{"formula": "Mg2HfTiO6", "sg": "R3", "xc": "GGA-PBEsol", "shear modulus (Hill average) [GPa]": 89.23, "Young's modulus (Hill average) [GPa]": 228.4, "highest zone-centre vibration of the computed cell [cm⁻¹]": 759.9, "energy of mixing from MgTiO3 and MgHfO3 in the R3c structure [meV/atom]": 13.48, "Poisson's ratio (Hill average)": 0.280, "longitudinal speed of sound in a polycrystal [km/s]": 7.133}
{"formula": "KLu2F7", "sg": "Cmmm", "xc": "SevenNet-0 (machine-learned potential)", "volume [Å³/atom]": 16}
{"formula": "TiPtAuLi", "sg": "I-4m2", "case": "on the lattice of TiPtAuCu", "xc": "PET-MAD-S 1.6 (machine-learned potential)", "lowest optical phonon at the zone centre (negative if imaginary) [cm⁻¹]": 82.71}
{"formula": "Cs2K2H3Br", "sg": "Pmmm", "xc": "PET-MAD-S 1.6 (machine-learned potential)", "formation energy [eV/atom]": -0.7}
{"formula": "CsTlInNbTe4", "sg": "I222", "xc": "r²SCAN", "lowest optical phonon at the zone centre (negative if imaginary) [cm⁻¹]": 19.02, "mean electronic relative permittivity": 7.866, "long-wavelength refractive index (mean over directions)": 2.805}
{"formula": "Cd4S2SeTe", "sg": "P3m1", "xc": "r²SCAN", "remark": "without LO-TO splitting", "highest zone-center phonon [cm-1]": 287}
{"formula": "LiAu2ZnAl", "sg": "P3m1", "case": "on the lattice of MgAu2ZnAl", "xc": "GGA-PBEsol", "resistivity at 300 K [μΩ cm]": 13}
{"formula": "InAl4GaN6", "sg": "Cm", "xc": "DFT-LDA", "calculated band gap [eV]": 2.9}
{"formula": "Mg6AuAg", "sg": "I4/mmm", "xc": "GGA-PBEsol", "bulk modulus [GPa]": 50}
{"formula": "ReB2-type RuB2", "xc": "DFT-LDA", "volume [Å³/atom]": 9, "observed": "RuB2 (Pmmn): volume 8.97 Å³/atom (diffraction)"}
{"formula": "CuPS3", "sg": "P42/mnm", "case": "+2.4% uniaxial strain along [001]", "xc": "GGA-PBEsol", "lowest optical phonon at the zone centre (negative if imaginary) [cm⁻¹]": 39.18}
{"formula": "rock salt CdS", "xc": "r2SCAN+D4", "calculated band gap [eV]": 0.8, "observed": "CdS (phase not stated): band gap 2.4 eV (direct, bulk)"}
{"formula": "La2AgAu", "sg": "R3m", "xc": "DFT-LDA", "density of states within about 0.2 eV of the Fermi level [states/eV per atom]": 1.327, "mean Fermi velocity [10⁵ m/s]": 1.801}
{"formula": "rock-salt TlBr", "sg": "Fm-3m", "xc": "DFT-LDA", "calculated smallest direct gap [eV]": 1.488, "observed": "TlBr (Pm-3m): smallest direct gap 3.02 eV"}
{"formula": "Si2N2O", "sg": "Cmc21", "case": "+3.38% shear strain between [001] and [100]", "xc": "r²SCAN", "calculated band gap [eV]": 5.6}
{"formula": "WAlO4", "sg": "C2/m", "case": "-0.5% biaxial strain in the (010) plane", "xc": "HSE", "remark": "without LO-TO splitting", "highest zone-center phonon [cm-1]": 920}
{"formula": "As4Se3", "sg": "R-3m", "xc": "rev-vdW-DF2", "remark": "without LO-TO splitting", "highest zone-center phonon [cm-1]": 260}
{"formula": "ordered Sn0.1Ge0.9", "sg": "I-4m2", "xc": "r2SCAN+rVV10", "remark": "doubtful: the gap is so narrow that the bands may be crossed or inverted", "calculated smallest direct gap [eV]": 0.070, "observed": "Sn0.1Ge0.9 (alloy, Fd-3m): smallest direct gap 0.53 eV (film, 59 nm, 82 K, photovoltage spectroscopy)"}
{"formula": "BAl2N3", "sg": "Cmc21", "xc": "PET-OMAD-S (machine-learned potential)", "formation energy [eV/atom]": -1.3}
{"formula": "ordered AgZnAl0.5Ga0.5Te3", "sg": "P1", "xc": "GGA-PBEsol", "volume [Å³/atom]": 29}
{"formula": "BaAg2GeSSe3", "sg": "P1", "xc": "r²SCAN", "formation energy [eV/atom]": -0.9}
{"formula": "Li2ZnGeSe4", "sg": "I-42m", "xc": "r2SCAN+SOC", "formation energy [eV/atom]": -0.9}
{"formula": "Ga6Sb3SeS2", "sg": "C2/m", "xc": "PET-OMAD-S (machine-learned potential)", "remark": "doubtful: the cell and its end members may not have kept one structure", "energy of mixing from Ga2SbSe and Ga2SbS in the R-3m structure [meV/atom]": 1.925}
{"formula": "Mg4GeTe3S2", "sg": "Cm", "xc": "LAK", "calculated band gap [eV]": 0.5}